Within PBEsol, MnCr3Te4 in P-42m (remark: without LO-TO splitting) is found to have a top optical phonon of 266 cm⁻¹.
strontium palladium hydride (Sr2PdH4) in I4/mmm was studied in PET-MAD-S 1.6 (machine-learned potential) (remark: without LO-TO splitting), where its top optical phonon equals 1717 cm⁻¹.
cadmium cobalt vanadium oxide (CdCo3V4O12) in Im-3 was studied in PET-OMat-S (machine-learned potential) (remark: without LO-TO splitting), where its top optical phonon equals 711 cm⁻¹.
tungsten aluminum carbide (W5Al2C3) in R-3m was studied in PET-OMat-S (machine-learned potential) (remark: without LO-TO splitting), where its top optical phonon equals 639 cm⁻¹.
Ge3SeTe2 in P3m1 was studied in vdW-DF-C09 (remark: without LO-TO splitting), where its top optical phonon equals 198 cm⁻¹.
BaBiCuTe2Se in Cmc21 was studied in PET-OMat-S (machine-learned potential) (remark: without LO-TO splitting), where its top optical phonon equals 151 cm⁻¹.
Within SevenNet-l3i5+D3(BJ) (machine-learned potential), SnCaSb2O8 in C2/m (remark: without LO-TO splitting) is found to have a top optical phonon of 748 cm⁻¹.
TiNiCu2 in F-43m was studied in HSE06 (remark: without LO-TO splitting), where its top optical phonon equals 259 cm⁻¹.
scandium tin nitride (Sc6Sn2N) in P-3m1 was studied in SevenNet-0 (machine-learned potential) (remark: without LO-TO splitting), where its top optical phonon equals 347 cm⁻¹.
Within PBEsol, intermetallic Ba3La6CoIr2 in P-31m (remark: without LO-TO splitting) is found to have a top optical phonon of 143 cm⁻¹.
intermetallic RbNa2Bi in Pmmn was studied in PBEsol (remark: without LO-TO splitting), where its top optical phonon equals 178 cm⁻¹.
Within r²SCAN, CsCl-type RuTi (remark: without LO-TO splitting) is found to have a top optical phonon of 230 cm⁻¹.
Within PET-OMAD-S (machine-learned potential), Au2Al3 in P-3m1 (remark: without LO-TO splitting) is found to have a top optical phonon of 270 cm⁻¹.
Within PET-OMat-S+D3(BJ) (machine-learned potential), Al4Se3S in P3m1 (remark: without LO-TO splitting) is found to have a top optical phonon of 461 cm⁻¹.
Within PET-OMAD-S (machine-learned potential), intermetallic SrLaRu2Pb2 in P4mm (remark: without LO-TO splitting) is found to have a top optical phonon of 172 cm⁻¹.
LaCuGe in P-6m2 (-0.75% biaxial strain in the (0001) plane) was studied in MACE-MPA-0 (machine-learned potential) (remark: without LO-TO splitting), where its top optical phonon equals 186 cm⁻¹.
intermetallic Ni4Pd3In3 in P2/m was studied in PBEsol (remark: without LO-TO splitting), where its top optical phonon equals 259 cm⁻¹.
Zn7CdS5Se3 in P3m1 was studied in Stillinger-Weber (force field) (remark: without LO-TO splitting), where its top optical phonon equals 456 cm⁻¹.
vanadium titanium tantalum germanide (VTiTaGe3) in Imm2 was studied in PET-OMat-S (machine-learned potential) (remark: without LO-TO splitting), where its top optical phonon equals 287 cm⁻¹.
scandium bismuth indium oxide (ScBiIn2O6) in P-6m2 was studied in SevenNet-l3i5 (machine-learned potential) (remark: without LO-TO splitting), where its top optical phonon equals 571 cm⁻¹.
Within PET-OMAD-S (machine-learned potential), WGe4C5 in R3m (remark: without LO-TO splitting) is found to have a top optical phonon of 762 cm⁻¹.
Within r²SCAN, scandium ruthenium carbide (ScRuC2) in P4/nmm (remark: without LO-TO splitting) is found to have a top optical phonon of 1213 cm⁻¹.
Within PET-OMat-S (machine-learned potential), YHfN2 in R-3m (remark: without LO-TO splitting) is found to have a top optical phonon of 535 cm⁻¹.
Within rVV10, SiCl2F3I in Cmce (P = 0.5 GPa) (remark: without LO-TO splitting) is found to have a top optical phonon of 960 cm⁻¹.
Co3CuAg4 in P4/mmm was studied in SevenNet-0 (machine-learned potential) (remark: without LO-TO splitting), where its top optical phonon equals 185 cm⁻¹.
Within rVV10, CO2 in Cmce (at 1 GPa) (remark: without LO-TO splitting) is found to have a top optical phonon of 2299 cm⁻¹. Experimentally, CO2 (alpha-CO2 (cubic), Pa-3) has a highest zone-centre phonon of 2344 cm⁻¹ (film, 65 K, infrared transmission spectroscopy).
indium hafnium tungsten oxide (In4Hf2WO12) in P1 was studied in PET-MAD-S 1.6 (machine-learned potential) (remark: without LO-TO splitting), where its top optical phonon equals 758 cm⁻¹.
scandium iridium iron boride (ScIrFeB2) in I-4m2 was studied in MACE-MPA-0 (machine-learned potential) (remark: without LO-TO splitting), where its top optical phonon equals 442 cm⁻¹.
iridium mercury sulfide (IrHgS4) in P2/m was studied in PBEsol (remark: without LO-TO splitting), where its top optical phonon equals 446 cm⁻¹.
Within HSE06, zirconium nickel gold silicide (ZrNiAuSi2) in I-4m2 (remark: without LO-TO splitting) is found to have a top optical phonon of 540 cm⁻¹.
C6H8N2O2 in P21/c (at 4.5 GPa) was studied in HSE06+D3(BJ) (remark: without LO-TO splitting), where its top optical phonon equals 3243 cm⁻¹.
Hg2BeSSe2 in Imm2 was studied in r²SCAN (remark: without LO-TO splitting), where its top optical phonon equals 477 cm⁻¹.